SevenNet-l3i5 (machine-learned potential) gives Mg₂YLuAu₄Zn₄ [P2/m] (1/1 SL) an atomic volume of 19 Å³/atom.
r²SCAN+D3(BJ) predicts that HfZrTi2Te8 [P2/m] (2 + 2 superlattice) has a Zr–neighbour distance averaged over the 6 closest atoms of 2.876 angstrom and a Hf–neighbour distance averaged over the 6 closest atoms of 2.854 angstrom.
LDA predicts that rutile CuF₂ [P4₂/mnm] (remark: doubtful: it includes the strain energy of another functional's geometry) has a formation energy of -1.6 eV atom⁻¹. Experimentally, CuF2 (P21/c) has a formation enthalpy of -531 kJ/mol (298 K).
SevenNet-l3i5+D3(BJ) (machine-learned potential) gives ordered LuTa₀.₅Nb₀.₅O₄ [C2] (1/1 SL) a VRH shear modulus G of 69.42 GPa, an E_Hill of 182.1 GPa, an ω_max(Γ) of the simulation cell of 799.2 cm⁻¹, a ν (Hill average) of 0.311, a speed of sound (longitudinal, polycrystalline) of 5.364 km s⁻¹ and a speed of sound (shear waves, polycrystal) of 2.808 km s⁻¹.
HSEsol predicts that ScInNb2O8 [P2] (1 + 1 superlattice) has a computed band gap of 3.8 eV.
PBEsol+DMFT predicts that NbS₂ [R3̄m] has a maximum long-time d-shell magnetic moment in the paramagnetic phase of 0.175 μB, a max. instantaneous d moment of 1.675 μB and a quasiparticle mass enhancement 1/Z of 1.114.
PBEsol predicts that ZnSe [P4₂/mnm] has a directionally averaged hole effective mass (harmonic mean) of 0.286 m_e. Experiment gives ZnSe (zincblende, F-43m) a hole mass of 0.6 m_e (300 K).
PET-MAD-S 1.6 (machine-learned potential) predicts that 2H-AlN has an atomic volume of 10 Å³/atom. In the lab, AlN (P63mc) shows a volume of 10.43 Å³/atom (diffraction).
PBEsol gives ZrSnSe₄ [I4̄] a formation energy of -0.6 eV atom⁻¹.
r2SCAN gives MoCr5Al2 [P-4m2] a formation energy of 0.1 eV atom⁻¹.
HSE06 gives LiNbO3-type MgTiO₃ a formation energy of -3.1 eV atom⁻¹. Experiment gives MgTiO3 (R-3) a formation enthalpy of -1571.1 kJ/mol (298 K).
LDA gives HfZrN2O [I4mm] a computed band gap of 1.6 eV.
PBEsol gives LaCuZn2Si [Imm2] an atomic volume of 18 Å³/atom.
r2SCAN predicts that Mo2FeCoIr4 [Pmmm] (2 + 2 superlattice) has a formation energy of -0.1 eV atom⁻¹.
HSE06 gives ordered Ba₀.₅Sr₀.₅CdBiH [P4mm] (1/1 SL) (remark: doubtful) a k at 589 nm of 0.624.
r2SCAN gives IrRhGe₂ [P2₁/c] (2/2 SL) an Ir–neighbour distance averaged over the 10 closest atoms of 2.719 angstrom and a Rh–neighbour distance averaged over the 10 closest atoms of 2.710 angstrom.
r2SCAN gives Sr₂Ni₄GaGe [P2₁/m] (2/2 SL) a formation energy of -0.4 eV atom⁻¹.
PBEsol gives CsScCdS3 [Cmcm] a median photon energy hν for optical transitions of 5.165 eV.
LAK predicts that ordered AlAs₀.₅P₀.₅ [P6̄m2] (3/3 SL) has a formation energy of -0.2 eV atom⁻¹.
PBEsol predicts that In4TeS [C2/m] (2 + 2 superlattice) has a crystal density of 6.367 g/cc, a mean NN distance of 2.870 angstrom, a lattice parameter a of 12.69 angstrom, a b-axis length of 4.181 angstrom, a lattice parameter c of 12.17 angstrom and an angle β between the conventional lattice vectors a and c of 90.08 deg.
HSE06 gives HfZrTiRuN₄ [Pm] (2/2 SL) a computed band gap of 0.0 eV.
r2SCAN predicts that TaVCo₂Ni₂Si₆ [Pm] (1/1 SL) has an atomic volume of 13 Å³/atom.
LDA predicts that PtAu₃ [R3̄m] has a computed band gap of 0.0 eV.
PBEsol predicts that InCu [P6₃/mmc] has a density of states within about 0.4 eV of the Fermi energy of 0.430 states/eV per atom.